Simulation summary

At the r²SCAN level, HfZrHg2 (space group P4mm) shows a lowest optical phonon at the zone centre (negative if imaginary) of 79.77 cm⁻¹.

According to HSE06, SnZn₃Se₂STe (space group Cm) (remark: without LO-TO splitting) has a highest zone-center phonon of 287 cm-1.

According to HSE06, LaTiPd₂Zn (space group I4̄m2) has a theoretical band gap of 0.00 eV.

At the r²SCAN+D3(BJ) level, bulk Janus 3R-MoSSe (biaxial ε∥ = +0.75%, (0001) plane) shows a lattice constant a of 3.261 Å, a lattice constant c of 18.83 Å, a density of 5.943 g/cm³, a mean distance to the nearest neighbour of 2.451 Å, a shortest distance from Se to its first shell of neighbours of 2.526 Å and a longest distance from Se to its first shell of neighbours of 2.526 Å.

At the OFR2 level, Ti2TaLi (space group P4/mmm) shows a density of states within about 0.2 eV of the Fermi level of 1.204 states/eV per atom and a mean Fermi velocity of 2.448 10⁵ m/s.

At the PBEsol level, RbCl (rubidium chloride) (space group R3m) shows a shear modulus (Hill average) of 7.72 GPa, a Young's modulus (Hill average) of 20.02 GPa, an energy relative to the rocksalt structure of 23.60 meV/atom, a Poisson's ratio (Hill average) of 0.296 and a longitudinal speed of sound in a polycrystal of 3.047 km/s. Measurements on RbCl (Fm-3m) find a longitudinal speed of sound of 3.08 km/s (at 298 K). Measurements on RbCl (cubic, Fm-3m) find a Young's modulus of 21 GPa (polycrystal, 293 K). Measurements on RbCl (rock salt, Fm-3m) find a shear modulus of 7.63 GPa (295 K, Hill average from single-crystal stiffnesses, ultrasonic pulse) and a Poisson's ratio of 0.296 (300 K, Hill average of single-crystal elastic constants, resonance).

According to SevenNet-l3i5 (machine-learned potential), YNiAuZn (space group R3m) has a volume of 18.6 Å³/atom.

At the QSGW level, Al3P2Sb (space group I-4m2) (+2% uniaxial strain along [001]) shows a theoretical smallest direct gap of 2.204 eV.